Simulation summary

SnSi7 (P-43m) was studied in GFN1-xTB (tight binding), where its frequency of the lowest Γ-point optical mode (negative values denote imaginary frequencies) equals 70.42 cm⁻¹.
Within DFT (LDA), Al₂PAs (R3m) is found to have an average electron effective mass of 0.32 m_0.
Ti (Im-3m) was studied in DFT-PBEsol (remark: doubtful: the cell is unstable against strain in DFT), where its single-crystal elastic constant C11 equals 99.75 GPa, its single-crystal elastic constant C12 equals 119.3 GPa and its single-crystal elastic constant C44 equals 40.06 GPa.
Mg₄Hf₂SiGeN₈ (P1) was studied in RPBE, where its mh* (harmonic average over directions) equals 2.615 m_0.
Within MACE-MPA-0 (machine-learned potential), HfMnB (P-62m) (remark: without LO-TO splitting) is found to have an ω_max(Γ) of 525 cm⁻¹.
Na₃LiBr₄ (P-43m) was studied in DFT-PBE (remark: doubtful), where its mh* (harmonic average over directions) equals 1.807 m_0.
NaNF6 (Fm-3m) was studied in DFT-PBE, where its average electron effective mass equals 1.49 m_0.
Within DFT (LDA), CuSbBr₄ (P2/m) (P = 4 GPa) is found to have an atomic volume of 24.1 Å3/atom.
W3SnSe5Te3 (Pm) (-4.5% uniaxial strain along [010]) was studied in DFT-r2SCAN, where its density of electronic states g(E) within roughly 0.4 eV on either side of the Fermi level equals 0.244 states/eV per atom.
BaSrNBr (R3m) was studied in PET-MAD-S 1.6 (machine-learned potential), where its atomic volume equals 26.9 Å3/atom.
HfOs (Pm-3m) (+2% biaxial strain in the (111) plane, other dimensions held) was studied in MACE-MPA-0 (machine-learned potential) (remark: without LO-TO splitting), where its ω_max(Γ) equals 128 cm⁻¹.
TiNb₂MoN₄ (P3m1) (+1% biaxial (11-20) strain at constant perpendicular cell length) was studied in revPBE, where its calculated Eg equals 0.00 eV.
When ZnO (P63mc) is measured, the highest zone-centre phonon is 552 cm⁻¹ (the silent B1 mode, at 10 K, by inelastic neutron scattering, on a single crystal). Within DFT-r2SCAN, rock-salt zinc(II) oxide (Fm-3m) (uniaxial [110] strain of +2%) (remark: without LO-TO splitting) is found to have an ω_max(Γ) of 273 cm⁻¹.
Within DFT-PBE, CdHgZnTe3 (P3m1) (remark: without LO-TO splitting) is found to have an ω_max(Γ) of 169 cm⁻¹.
WMoO6 (Cmm2) was studied in MACE-MPA-0 (machine-learned potential), where its frequency of the lowest Γ-point optical mode (negative values denote imaginary frequencies) equals 26.39 cm⁻¹.
BaSrRu₂O₆ (Imm2) was studied in PW91, where its total magnetic moment per atom equals 0.36 Bohr magnetons per atom.
Fe₂Pt₃Ni₃ (Cmmm) (P = 20 GPa) was studied in DFT (LDA), where its total magnetic moment per atom equals 1.11 Bohr magnetons per atom.
Within MACE-MPA-0 (machine-learned potential), NaAgTaNbO₆ (R3) is found to have a frequency of the lowest Γ-point optical mode (negative values denote imaginary frequencies) of 75.62 cm⁻¹.
Within DFT-r2SCAN, TiZrVSi₆ (P2) is found to have a formation energy of -0.43 eV per atom.
YSc₂In₂N₅ (I4/mmm) was studied in DFT-PBE, where its atomic volume equals 12.8 Å3/atom.
Within PET-MAD-S 1.6 (machine-learned potential), InGaAl₄N₆ (Cm) (uniaxial [100] strain of -0.75%) is found to have an atomic volume of 11.3 Å3/atom.
Within DFT-PBEsol, Ag₁₀Cu₂Sn₃Sb (Pm) is found to have a formation energy of 0.00 eV per atom.
ThBiTe (P4/nmm) was studied in DFT-r2SCAN, where its density of electronic states g(E) within roughly 0.2 eV on either side of the Fermi level equals 0.464 states/eV per atom, its arithmetic mean of the Voigt and Reuss shear moduli equals 30.06 GPa, its isotropic Young's modulus in the Voigt–Reuss–Hill (VRH) scheme equals 78.84 GPa, its single-crystal elastic constant C11 equals 98.19 GPa, its single-crystal elastic constant C12 equals 68.40 GPa and its single-crystal elastic constant C13 equals 43.08 GPa.
When HInO2 (Pmn21) is measured, the volume is 9.80 Å³/atom (diffraction). HInO₂ (Pmn2₁) was studied in DFT-PBE, where its atomic volume equals 10.4 Å3/atom.
Within Stillinger-Weber (force field), Cd2Zn3S4Se (R3m) (-1.2% biaxial strain in the (0001) plane) is found to have an atomic volume of 21.8 Å3/atom.
Ga2AlAs3 (P3m1) was studied in GFN1-xTB (tight binding), where its atomic volume equals 23.2 Å3/atom.
Within DFT (LDA), ScNO₄ (I4₁/amd) is found to have a single-crystal elastic constant C33 of 528.8 GPa, a single-crystal elastic constant C44 of 87.97 GPa, a Poisson's ratio (Voigt–Reuss–Hill average) of 0.296, a longitudinal sound speed in the polycrystalline material of 8.274 km/s, a polycrystalline shear wave velocity of 4.453 km/s and a Debye temperature from elastic wave velocities of 709.0 K.
Li₂PbNAs (P4/mmm) was studied in rSCAN, where its density of electronic states g(E) within roughly 0.2 eV on either side of the Fermi level equals 0.511 states/eV per atom.
Within DFT-PBEsol, caesium silver indium chloride double perovskite (Fm-3m) (+4.5% (001) biaxial strain) is found to have an average electron effective mass of 0.38 m_0.
Within MACE-MPA-0+D3(BJ) (machine-learned potential), Zn₄TeSe₃ (R3m) is found to have an atomic volume of 24.2 Å3/atom.
Within DFT-PBEsol, TaNbSb₂ (Imm2) (+1.6% (100) biaxial strain) is found to have an a-axis lattice constant of 3.610 angstrom, a unit cell dimension b of 3.764 angstrom, a unit-cell parameter c of 12.28 angstrom, a volumetric mass density of 10.30 g/cm^3, an avg. NN distance rNN of 2.778 angstrom and a min. Nb–1NN distance of 2.772 angstrom.
Within HSE06@PBE, cubic CsSnBr3 (Pm-3m) is found to have a calculated Eg of 1.24 eV.